According to GGA-PBEsol, KF (space group Fm-3m) has a volume of 18.6 Å³ per atom. Measurements on it find a volume of 19.11 Å³/atom (diffraction). At the GGA-PBEsol level, Ge2SiN4 (space group P21/m, monoclinic) shows a shortest distance between two atoms of 1.734 Å. At the r²SCAN level, a neutral zirconium antisite on the indium site (ZrIn) in Zr2InC MAX phase (32-atom supercell) shows a mean outward shift of the defect site's first shell of neighbours of 0.005 Å and a largest shift of a host atom of 0.051 Å. According to HSEsol, a nanosheet of W3Te2S4 has a calculated band gap of 2.08 eV.